With PBE, we obtain for Zn₂CaAs₂ (space group P3̄m1, trigonal) a volume of 21.4 Å³ per atom. When it is measured, the volume is 21.03 Å³/atom (diffraction).

With PBEsol, we obtain for L12 Al₃Hf (space group Pm3̄m, cubic) a bulk modulus of 111 GPa.

With HSE06@PBE, we obtain for Cd₄Mg₃SeTe₆ (space group Cm, monoclinic) a computed smallest direct gap of 1.989 eV.

Calculations on InPd₂Sr₂ (space group C2/c, monoclinic) with r2SCAN yield a lattice constant a of 10.46 Å, a lattice constant b of 6.049 Å, a lattice constant c of 8.355 Å, a density of 6.501 g/cm³, a mean distance to the nearest neighbour of 2.939 Å and a β of the conventional cell of 103.7 °. Experimentally, it has a = 10.487, b = 6.035, c = 8.306 Å (Crystal structure determination, on the paper's own axes).